First-principles data

PBE0 gives PbZnSSe in P-6m2 (using the SnZnSSe cell parameters) a calculated Eg (direct) of 1.959 eV.
MACE-MPA-0 (machine-learned potential) gives AgNiCuAl in P4mm a bulk modulus B of 114 GPa.
DFT (PBE) predicts that YScNb2O8 in P1 (-1.5% uniaxial strain along [010]) has an average volume per atom of 11.7 Å³/atom.
LAK gives jacobsite (manganous ferrite) a net magnetization of 0.71 μ_B/atom. Experimentally, it has a saturation moment per atom of 0.714 μB (extrapolated to 0 K).
DFT (PBE) predicts that MnFePd in I4mm has a cell parameter a of 2.646 Å, a unit-cell parameter c of 11.21 Å, a crystal density of 9.187 g cm⁻³, an avg. NN distance rNN of 2.576 Å, a shortest Pd–neighbor distance in the first coordination shell of 2.646 Å and a distance from palladium to the furthest atom in its first coordination sphere of 2.710 Å.
AM05 gives Au2BiScO4 in P-3m1 (+0.75% (0001) biaxial strain) an E_strained − E_unstrained of 0.836 meV atom⁻¹ and a mean in-plane normal stress in the tension-positive convention of 0.888 GPa.
WC gives ZnPbSe2 in P4mm (using the ZnPbS2 cell parameters) a DOS within ~0.2 eV of EF of 0.242 states/eV per atom and a Fermi velocity averaged over the Fermi surface of 6.151 10⁵ m/s.
DFT (PBEsol) gives Sr2ZrTiO6 in I4/m (remark: doubtful) an electron effective mass m* of 0.75 mₑ.
DFT-LDA predicts that YScN2 in P4/mmm (under uniaxial strain of +2% in the [110] direction) has a frequency of the lowest Γ-point optical mode (negative values denote imaginary frequencies) of -188.0 1/cm.
DFT (PBE) gives CdHg6Se2Te5 in R3m an average volume per atom of 35.0 Å³/atom.
GFN1-xTB (tight binding) gives Ge2Si in I4/mmm a DOS within ~0.2 eV of EF of 0.444 states/eV per atom, a Fermi velocity averaged over the Fermi surface of 9.330 10⁵ m/s and an energy difference ΔE with respect to the Pm phase of 501.4 meV atom⁻¹.
DFT (PBEsol) gives zinc-blende boron monophosphide in F-43m an average volume per atom of 11.6 Å³/atom. As measured, it has a volume of 11.77 Å³/atom (diffraction).
LAK gives HfZrVRe3 in P6_3mc (+1.5% (0001) biaxial strain) a calculated band gap of 0.00 eV.
PBE+D3(BJ) gives Al2CS in P3m1 a calculated Eg (direct) of 2.290 eV.
r2SCAN meta-GGA predicts that a sheet of HfZrSiGeTe8 (remark: doubtful) has a valence band maximum below the vacuum level of 4.99 eV.
DFT (PBEsol) predicts that sinoite (disilicon dinitride oxide) (under uniaxial strain of +2% in the [001] direction) has a cell parameter a of 8.905 Å, a length of lattice vector b of 5.512 Å, a unit-cell parameter c of 4.965 Å, a crystal density of 2.731 g cm⁻³, an avg. NN distance rNN of 1.673 Å and a shortest N–neighbor distance in the first coordination shell of 1.734 Å. Experiment gives Si2N2O (Cmc21) a = 8.871, b = 5.491, c = 4.85 Å (diffraction, on the paper's own axes). Experiment gives unstrained Si2N2O (sinoite, Cmc21) a density of 2.84 g/cm³.